{"compound": "Zr3PdCu2", "space_group": "P4/mmm, tetragonal", "method": "r2SCAN meta-GGA", "average volume per atom [Å^3/atom]": 17.7}
{"compound": "C20H17NO2", "space_group": "P1, triclinic", "method": "r²SCAN+rVV10", "average volume per atom [Å^3/atom]": 8.8}
{"compound": "NiPtGa6", "space_group": "C2/m", "method": "r2SCAN meta-GGA", "average volume per atom [Å^3/atom]": 17.0}
{"compound": "Sr2MgPtO6", "space_group": "Fm-3m, cubic", "method": "r2SCAN meta-GGA", "average volume per atom [Å^3/atom]": 12.3}
{"compound": "PbIn2NpCl8", "space_group": "P2/m, monoclinic", "method": "r²SCAN+U", "average volume per atom [Å^3/atom]": 34.4}
{"compound": "Cu2ZnMnS4", "space_group": "I-42m, tetragonal", "method": "r2SCAN meta-GGA", "average volume per atom [Å^3/atom]": 18.6}
{"compound": "RbCaRu2O8", "space_group": "P-3m1", "method": "r2SCAN meta-GGA", "average volume per atom [Å^3/atom]": 19.7}
{"compound": "ScZr3Zn6", "space_group": "P21/m, monoclinic", "method": "r2SCAN meta-GGA", "average volume per atom [Å^3/atom]": 17.4}
{"compound": "RbBa2Ni2F9", "space_group": "R3m, rhombohedral", "method": "r²SCAN+U", "average volume per atom [Å^3/atom]": 14.5}
{"compound": "Fr2PuO5", "space_group": "P4/mmm, tetragonal", "method": "r²SCAN+U", "average volume per atom [Å^3/atom]": 25.3}
{"compound": "YPa4S5", "space_group": "I4/m", "method": "r2SCAN meta-GGA", "average volume per atom [Å^3/atom]": 20.9}
{"compound": "MgAuGa", "space_group": "P-62m, hexagonal", "method": "r2SCAN meta-GGA", "average volume per atom [Å^3/atom]": 17.7, "observed": "volume 17.62 Å³/atom (296 K, diffraction)"}
{"compound": "PaPt2Zn", "space_group": "R-3m, rhombohedral", "method": "r2SCAN meta-GGA", "average volume per atom [Å^3/atom]": 18.7}
{"compound": "C11H9NO2", "space_group": "P-1, triclinic", "method": "r²SCAN+rVV10", "average volume per atom [Å^3/atom]": 9.2, "observed": "volume 9.81 Å³/atom (150 K, diffraction)"}
{"compound": "YIrCuGe2", "space_group": "I-4m2, tetragonal", "method": "r2SCAN meta-GGA", "average volume per atom [Å^3/atom]": 17.3}
{"compound": "C9H10N2", "space_group": "P21, monoclinic", "method": "r²SCAN+rVV10", "average volume per atom [Å^3/atom]": 8.9, "observed": "volume 9.33 Å³/atom (153 K, diffraction)"}
{"compound": "CrFeAs", "space_group": "F-43m", "method": "r2SCAN meta-GGA", "average volume per atom [Å^3/atom]": 15.2}
{"compound": "La2PdGa2", "space_group": "C2/m, monoclinic", "method": "r2SCAN meta-GGA", "average volume per atom [Å^3/atom]": 25.1}
{"compound": "Fr2PS5", "space_group": "P-1, triclinic", "method": "r²SCAN+rVV10", "average volume per atom [Å^3/atom]": 31.7}
{"compound": "Ca6Au5Ge", "space_group": "Cmmm, orthorhombic", "method": "r2SCAN meta-GGA", "average volume per atom [Å^3/atom]": 23.5}
{"compound": "MoCr2Ir5", "space_group": "Fmm2, orthorhombic", "method": "r2SCAN meta-GGA", "average volume per atom [Å^3/atom]": 14.0}
{"compound": "Na5B2P3O13", "space_group": "P21, monoclinic", "method": "r2SCAN meta-GGA", "average volume per atom [Å^3/atom]": 11.7, "observed": "volume 11.79 Å³/atom (diffraction)"}
{"compound": "Sr8MgPt2", "space_group": "C2/m, monoclinic", "method": "r2SCAN meta-GGA", "average volume per atom [Å^3/atom]": 39.0}
{"compound": "RuRh4", "space_group": "R-3m, rhombohedral", "method": "r2SCAN meta-GGA", "average volume per atom [Å^3/atom]": 13.7}
{"compound": "Cs2Cd3Cl8", "space_group": "C2/m, monoclinic", "method": "r²SCAN+rVV10", "average volume per atom [Å^3/atom]": 32.1}
{"compound": "Y3PdZn3Si2", "space_group": "P-62m, hexagonal", "method": "r2SCAN meta-GGA", "average volume per atom [Å^3/atom]": 19.2}
{"compound": "YMnS3", "space_group": "Pnma, orthorhombic", "method": "r2SCAN meta-GGA", "average volume per atom [Å^3/atom]": 18.6}
{"compound": "Sc8Ge3SiTe4", "space_group": "R-3m", "method": "r2SCAN meta-GGA", "average volume per atom [Å^3/atom]": 23.3}
{"compound": "Ta2Nb5Co6", "space_group": "R-3m, rhombohedral", "method": "r2SCAN meta-GGA", "average volume per atom [Å^3/atom]": 14.3}
{"compound": "Cu4Zn3Ga2", "space_group": "R-3m", "method": "r2SCAN meta-GGA", "average volume per atom [Å^3/atom]": 13.6}
{"compound": "Y5AsTe4", "space_group": "I4/mmm, tetragonal", "method": "r²SCAN+rVV10", "average volume per atom [Å^3/atom]": 28.1}
{"compound": "Nb3Co4Ga2", "space_group": "P-3m1, trigonal", "method": "r2SCAN meta-GGA", "average volume per atom [Å^3/atom]": 13.7}